{"compound": "Nd₂Si₂O₇ (neodymium disilicate)", "space_group": "P2₁/c", "method": "DFT-r2SCAN", "ε_inf": 3.46, "ε_ion": 8.95, "optical refractive index": 1.86, "birefringence magnitude": 0.036, "below-bandgap Fresnel reflectance": 0.090, "electronic dipole polarizability [Å³ per formula unit]": 14.7}
{"compound": "Sr₂BiNiO₆", "space_group": "I4/m", "method": "DFT-HSE06", "ε_inf": 6.48, "optical refractive index": 2.55, "birefringence magnitude": 0.131, "below-bandgap Fresnel reflectance": 0.190, "electronic dipole polarizability [Å³ per formula unit]": 19.9}
{"compound": "VMoO₅ (vanadyl molybdate)", "space_group": "Cm", "method": "DFT-HSE06", "ε_inf": 5.23, "optical refractive index": 2.29, "birefringence magnitude": 0.363, "below-bandgap Fresnel reflectance": 0.153, "electronic dipole polarizability [Å³ per formula unit]": 11.9}
{"compound": "Ba₂PdCrO₆", "space_group": "P3̄m1", "method": "DFT-HSE06", "ε_inf": 4.84, "optical refractive index": 2.20, "birefringence magnitude": 0.625, "below-bandgap Fresnel reflectance": 0.141, "electronic dipole polarizability [Å³ per formula unit]": 19.0}
{"compound": "Ge₅Si₁₁", "space_group": "P1", "method": "DFT-HSE06", "ε_inf": 12.0, "optical refractive index": 3.46, "birefringence magnitude": 0.004, "below-bandgap Fresnel reflectance": 0.305, "electronic dipole polarizability [Å³ per formula unit]": 62.7}
{"compound": "LaScO₃ (lanthanum scandate)", "space_group": "R3̄c", "measured": "LaScO3 (Pnma): refractive index = 2.15 (film, ellipsometry at 400 nm)", "method": "DFT-HSE06", "ε_inf": 4.35, "optical refractive index": 2.08, "birefringence magnitude": 0.085, "below-bandgap Fresnel reflectance": 0.124, "electronic dipole polarizability [Å³ per formula unit]": 8.37}
{"compound": "CsCoCl₃·2H₂O", "space_group": "Pcca", "method": "DFT-HSE06", "ε_inf": 2.69, "optical refractive index": 1.64, "birefringence magnitude": 0.090, "below-bandgap Fresnel reflectance": 0.059, "electronic dipole polarizability [Å³ per formula unit]": 15.7}
{"compound": "Ba₂CaWN₄", "space_group": "Fddd", "method": "DFT-r2SCAN", "ε_inf": 5.60, "ε_ion": 18.2, "optical refractive index": 2.37, "birefringence magnitude": 0.075, "below-bandgap Fresnel reflectance": 0.165, "electronic dipole polarizability [Å³ per formula unit]": 21.1}
{"compound": "InSbSe₄", "space_group": "P2/m", "method": "DFT-HSE06", "ε_inf": 11.3, "optical refractive index": 3.36, "birefringence magnitude": 0.214, "below-bandgap Fresnel reflectance": 0.293, "electronic dipole polarizability [Å³ per formula unit]": 28.8}
{"compound": "Gd₂NBr₃", "space_group": "P1̄", "method": "r2SCAN+rVV10 and HSE06", "ε_inf": 4.12, "ε_ion": 6.36, "optical refractive index": 2.03, "birefringence magnitude": 0.103, "below-bandgap Fresnel reflectance": 0.116, "electronic dipole polarizability [Å³ per formula unit]": 19.3}
{"compound": "zinc silicate-IV", "measured": "Zn2SiO4 (willemite, R-3): refractive index = 1.69 (at 589 nm), size of the birefringence = 0.03 (at 589 nm)", "method": "DFT-r2SCAN", "ε_inf": 3.19, "ε_ion": 4.89, "optical refractive index": 1.79, "birefringence magnitude": 0.027, "below-bandgap Fresnel reflectance": 0.080, "electronic dipole polarizability [Å³ per formula unit]": 8.12}
{"compound": "La3AsO3", "space_group": "C2/m", "method": "DFT-HSE06", "ε_inf": 6.50, "optical refractive index": 2.55, "birefringence magnitude": 0.404, "below-bandgap Fresnel reflectance": 0.191, "electronic dipole polarizability [Å³ per formula unit]": 22.8}
{"compound": "KCa₂(HPO₄)(H₂PO₄)₃·2H₂O", "space_group": "P1", "measured": "H7KCa2(PO4)4(H2O)2 (phase not stated): refractive index = 1.545 (at 589 nm, greatest principal value)", "method": "DFT-r2SCAN", "ε_inf": 2.39, "ε_ion": 4.64, "optical refractive index": 1.54, "birefringence magnitude": 0.023, "below-bandgap Fresnel reflectance": 0.046, "electronic dipole polarizability [Å³ per formula unit]": 28.7}
{"compound": "BiCuO₂", "space_group": "Immm", "method": "DFT-r2SCAN", "ε_inf": 6.50, "ε_ion": 17.2, "optical refractive index": 2.55, "birefringence magnitude": 0.337, "below-bandgap Fresnel reflectance": 0.191, "electronic dipole polarizability [Å³ per formula unit]": 10.2}
{"compound": "BiGa₂S₄", "space_group": "P4/nnc", "method": "DFT-HSE06", "ε_inf": 6.16, "optical refractive index": 2.48, "birefringence magnitude": 0.031, "below-bandgap Fresnel reflectance": 0.181, "electronic dipole polarizability [Å³ per formula unit]": 26.4}
{"compound": "NaFeZr₂F₁₁", "space_group": "C2/m", "method": "r2SCAN+U and HSE06", "remark": "has imaginary modes", "ε_inf": 2.14, "optical refractive index": 1.46, "birefringence magnitude": 0.017, "below-bandgap Fresnel reflectance": 0.035, "electronic dipole polarizability [Å³ per formula unit]": 14.3, "highest polar LO phonon frequency [1/cm]": 677}